Simulation summary

Task: estimate the vdW-DF2 result for indium(III) telluride (I4_1md).
Answer: directionally averaged hole effective mass (harmonic mean) 0.338 m_e
When In2Te3 (F-43m) is measured, the hole mass is 1.23 m_e (300 K).

Q: What does r2SCAN+D3(BJ) give for Zr3TeS5 (P31m)?
A: The ΔHf is -1.7 eV atom⁻¹.

Q: What does mBJ give for BaCF (C2/m) (+4.5% shear strain between [100] and [010]) (remark: doubtful)?
A: The directionally averaged hole effective mass (harmonic mean) is 6.728 m_e.

Q: What does DFT (LDA) give for CaCd2P2 (P-3m1) (+1% biaxial strain parallel to (0001))?
A: The volume is 21 Å³/atom.
In experiments on unstrained CaCd2P2 (P-3m1), the volume is 22.28 Å³/atom (diffraction).

Q: What does mTASK give for carbon dioxide (Fm-3m) (external pressure of 6 GPa)?
A: The mean density of states in a window of roughly ±0.4 eV centred on EF is 0.537 states/eV per atom.

Task: estimate the SevenNet-0+D3(BJ) (machine-learned potential) result for GaAl2Te3 (C2/m).
Answer: min. optical phonon freq. at Γ (imag. as negative) 34.95 cm^-1

Q: What does DFT (r2SCAN) give for trimanganese silicide (P6_3/mmc) (ferromagnetic alignment)?
A: The net spin moment is 2.4 μ_B/atom.

Q: What does rev-vdW-DF2 give for Bi4Se3 (C2/m)?
A: The ΔHf is -0.3 eV atom⁻¹.

Task: estimate the PET-OMat-S (machine-learned potential) result for TaMoIr2Co4 (Cmmm) (remark: without LO-TO splitting).
Answer: highest-frequency Γ mode without LO–TO splitting 241 cm^-1

Task: estimate the DFT (r2SCAN) result for Fe2CoPt2Ni3 (Pmmm) (under uniaxial strain of -2.25% in the [100] direction).
Answer: net spin moment 1.4 μ_B/atom

Q: What does DFT (r2SCAN) give for Au2CoGeS4 (Pmn21) (spins alternating (001) planes)?
A: The cell length a is 7.391 Å, the cell length b is 7.279 Å, the unit-cell parameter c is 6.253 Å, the mass density is 6.454 g/cc and the average nearest-neighbor distance is 2.280 Å.

Task: estimate the DFT (PBEsol) result for PtSbSe (Pmn21).
Answer: mass density 9.920 g/cc, average nearest-neighbor distance 2.594 Å, cell length a 4.061 Å, cell length b 5.174 Å, unit-cell parameter c 6.306 Å and minimum nearest-neighbour distance for Pt 2.579 Å